We ran DFT-LDA on the (100) surface of Ba$_3$SiCl$_2$ in No. 71 (t$_{film}$ = 11.7 Å) and found that its E$_{vac}$ − E$_F$ is 2.5 eV.

When the (001) surface of Mn3P in Cmcm (8.6 Å film) is calculated with r2SCAN meta-GGA (remark: not the ground state), the E$_{vac}$ − E$_F$ is 3.8 eV.

When the (001) surface of HfTa4C5 in I4/m (8.9 Å film) is calculated with HSE06 hybrid DFT, the E$_{vac}$ − E$_F$ is 3.4 eV.

We ran HSE06 hybrid DFT on the (110) surface of TiNi$_4$ in No. 87 (t$_{film}$ = 15.9 Å) and found that its E$_{vac}$ − E$_F$ is 4.1 eV.

We ran r2SCAN meta-GGA on the (110) surface of Y$_4$ScSe$_4$ in No. 87 (t$_{film}$ = 6.2 Å) and found that its E$_{vac}$ − E$_F$ is 3.1 eV.

When the (100) surface of EuPdGe$_3$ in No. 107 (t$_{film}$ = 4.4 Å) is calculated with HSE06 hybrid DFT, the E$_{vac}$ − E$_F$ is 4.3 eV.

When a (10-10) film of Sc3RuPt2 (about 12 Å thick ({211} on the underlying cubic axes), with Ir for the outermost Pt) is calculated with rVV10, the E$_{vac}$ − E$_F$ is 3.8 eV.

We ran r²SCAN+D3(BJ) on a nanosheet of 4Hb-TaS$_2$ in No. 194 (3 monolayers) and found that its E$_{vac}$ − E$_F$ is 5.2 eV. Experiment gives TaS2 (P-3m1) a work function of 5.2 eV.

We ran r²SCAN+SOC on the (10$\bar{1}$0) surface of LaCuIn in No. 189 (t$_{film}$ = 6.4 Å) and found that its E$_{vac}$ − E$_F$ is 2.7 eV.

We ran HSE06 hybrid DFT on the (100) surface of Fe$_4$Pd$_4$Ni in No. 139 (t$_{film}$ = 8.0 Å) and found that its E$_{vac}$ − E$_F$ is 4.0 eV.

When a sheet of TaSe2 in R-3m (4 layers) is calculated with LDA+SOC, the E$_{vac}$ − E$_F$ is 5.0 eV. As measured, TaSe2 (P63/mmc) has a work function of 5.5 eV (film, 4 layers, in-situ ultraviolet photoemission).

When a (001)-oriented slab of LaCoGe$_2$ (t ≈ 8 Å, outermost Co atoms replaced with Ni) is calculated with HSE06 hybrid DFT, the E$_{vac}$ − E$_F$ is 4.0 eV.

When the (110) surface of Ti$_5$Ni$_3$ in No. 123 (t$_{film}$ = 6.3 Å) is calculated with r2SCAN meta-GGA, the E$_{vac}$ − E$_F$ is 3.9 eV.

When the (100) surface of Nb$_3$Ge$_2$ in No. 127 (t$_{film}$ = 6.8 Å) is calculated with r2SCAN meta-GGA, the E$_{vac}$ − E$_F$ is 4.3 eV.

When a (0001)-oriented slab of Pt$_2$Cu (t ≈ 13 Å, outermost Pt atoms replaced with Ni) is calculated with HSE06 hybrid DFT, the E$_{vac}$ − E$_F$ is 5.0 eV.

When the (100) surface of Hf$_2$PdSi$_2$ in No. 12 (t$_{film}$ = 8.9 Å) is calculated with DFT (PBEsol), the E$_{vac}$ − E$_F$ is 4.2 eV.

When the (10$\bar{1}$0) surface of CaHgSn in No. 186 (t$_{film}$ = 12.5 Å) is calculated with r²SCAN+SOC, the E$_{vac}$ − E$_F$ is 4.2 eV.

We ran r²SCAN+SOC on the (110) surface of Ru$_3$RhAl$_4$ in No. 123 (t$_{film}$ = 6.3 Å) and found that its E$_{vac}$ − E$_F$ is 4.8 eV.

We ran HSE06 hybrid DFT on the (010) surface of Ta3Pd in Cmmm (11.0 Å film) and found that its E$_{vac}$ − E$_F$ is 4.5 eV.

We ran r2SCAN meta-GGA on the (100) surface of Ca2PtAu in P21/m (10.8 Å film) and found that its E$_{vac}$ − E$_F$ is 2.5 eV.

When the (11-20) surface of Ti3WAl2C2 in P3m1 (4.5 Å film) is calculated with HSE03, the E$_{vac}$ − E$_F$ is 3.8 eV.

We ran HSE12s on a (100)-oriented slab of Ti$_2$In$_5$ (thickness ≈ 10 Å) (remark: doubtful: the cells may be in different spin or electronic states, so their differences needn't come from the stated change) and found that its E$_{vac}$ − E$_F$ is 3.9 eV.

When the (11$\bar{2}$0) surface of Sc$_2$InS in No. 160 (t$_{film}$ = 5.3 Å) is calculated with HSE06 hybrid DFT, the E$_{vac}$ − E$_F$ is 3.3 eV.

When the (11-20) surface of RuTlTeO6 in P312 (5.3 Å film) is calculated with r2SCAN meta-GGA (remark: doubtful), the E$_{vac}$ − E$_F$ is 6.4 eV.